Computed values

ordered Mg0.75Cd0.25At2 (space group I-42m, tetragonal) was studied in PET-MAD-S 1.6+D3(BJ) (machine-learned potential), where its bulk modulus B0 equals 13 GPa. ordered AgTe0.25S1.75 (space group P1, triclinic) (+3.6% biaxial strain in the (001) plane) was studied in r²SCAN, where its volume per atom equals 23.6 Å3/atom. Within rVV10, VGe2I6 (space group C2/m, monoclinic) (remark: without LO-TO splitting) is found to have a highest-frequency Γ mode without LO–TO splitting of 189 cm⁻¹. Within HSE, Mg2Ru2O8ClF (space group Cm, monoclinic) (remark: doubtful: it relaxed to a cell whose proportions differ from the given one's by over 8%) is found to have a calculated band gap of 1.35 eV. TiS2 (space group P63mc, hexagonal) (+1.6% biaxial strain in the (0001) plane) was studied in HSE06+D3(BJ), where its calculated minimum vertical band gap equals 1.107 eV, its energy relative to the unstrained structure equals 6.074 meV atom⁻¹ and its mean biaxial stress (tension positive) equals 3.090 GPa. Within r2SCAN+rVV10, CoNiGeSi (space group Pmc21, orthorhombic) is found to have a density of electronic states g(E) within roughly 0.2 eV on either side of the Fermi level of 0.301 states/eV per atom. Within rev-vdW-DF2, TlHgFCl2 (space group P21/m, monoclinic) is found to have a me* of 0.73 mₑ. Within r2SCAN+SOC, Zr2AlSiGe (space group Imm2, orthorhombic) is found to have a calculated band gap of 0.00 eV. In4N3P (space group Pm, monoclinic) was studied in GFN1-xTB (tight binding) (remark: without LO-TO splitting), where its highest-frequency Γ mode without LO–TO splitting equals 422 cm⁻¹. Within r²SCAN, AcHgO6I (space group P312) is found to have a lowest optical phonon frequency at Γ (imaginary shown as negative) of -30.80 cm⁻¹, a relative permittivity εr (electronic contribution, averaged over directions) of 3.831, an orientationally averaged refractive index in the long-wavelength limit of 1.957 and an extraordinary minus ordinary refractive index of -0.146. Within mBJ, BaTaNO2 (space group P4mm, tetragonal) (remark: doubtful) is found to have a hole eff. mass (directional harmonic avg.) of 1.404 mₑ. MoW3O6 (space group R3) was studied in HSE, where its calculated band gap equals 0.00 eV. Within GGA-PBEsol, Mg4ZnCdS6 (space group C2/m, monoclinic) (at 15 GPa) (remark: without LO-TO splitting) is found to have a highest-frequency Γ mode without LO–TO splitting of 432 cm⁻¹. TaW2 (space group Fd-3m, cubic) (on the lattice of TaV2) was studied in r²SCAN, where its mean nearest-neighbor separation equals 2.655 angstrom and its average W-site bond length (6 nearest neighbors) equals 2.510 angstrom. LaAlSe2 (space group P21, monoclinic) was studied in HSE, where its calculated minimum vertical band gap equals 1.275 eV. Within GW (G0W0 from r2SCAN), herzenbergite (SnS) (-3% biaxial strain in the (001) plane) is found to have a calculated minimum vertical band gap of 1.684 eV. Experimentally, unstrained SnS (orthorhombic layered, Pnma) has a smallest direct gap of 1.33 eV (single crystal, 300 K, spectroscopic ellipsometry). AlNbO4 (space group Pnc2, orthorhombic) was studied in r²SCAN, where its lowest optical phonon frequency at Γ (imaginary shown as negative) equals 147.7 cm⁻¹, its lattice thermal conductivity at room temperature, averaged over x, y and z equals 6.278 W/mK and its average κL at room temperature (isotopically pure) equals 6.280 W/mK. In experiments on AlNbO4 (C2/m), the thermal conductivity is 2 W/(m K) (polycrystal, 90.6% dense, 298 K, laser flash with DSC heat capacity). Within r²SCAN, Pt2NiAl3 (space group R3m, rhombohedral) (+0.5% biaxial strain in the (11-20) plane) is found to have a unit-cell parameter a of 4.054 angstrom, a unit cell dimension c of 20.98 angstrom, a crystallographic density Dx of 8.896 g/cc, a mean nearest-neighbor separation of 2.502 angstrom, a minimum distance from Pt to its nearest neighbors of 2.479 angstrom and a maximum distance from Pt to its first-shell neighbors of 2.606 angstrom. Within GGA-PBEsol, Ti3VC2Si2 (space group Pm, monoclinic) (remark: without LO-TO splitting) is found to have a highest-frequency Γ mode without LO–TO splitting of 692 cm⁻¹. ScHfN (space group P-6m2, hexagonal) was studied in GGA-PBEsol, where its E_form equals -1.34 eV/atom. Within HSE, NbAs (space group P4/nmm, tetragonal) (remark: without LO-TO splitting) is found to have a highest-frequency Γ mode without LO–TO splitting of 241 cm⁻¹. As measured, NbAs (body-centred tetragonal, non-centrosymmetric (C4v), I41md) has a highest zone-centre phonon of 275 cm⁻¹ (single crystal, 300 K, Raman spectroscopy). Within GGA-PBEsol, NbRhPtCu (space group I-4m2, tetragonal) (remark: without LO-TO splitting) is found to have a highest-frequency Γ mode without LO–TO splitting of 208 cm⁻¹. Within WC, ScPdP (space group F-43m) is found to have a volume per atom of 17.4 Å3/atom. Lu3CuO6 (space group P-1, triclinic) (+1% uniaxial strain along [100]) was studied in HSE, where its volume per atom equals 12.3 Å3/atom.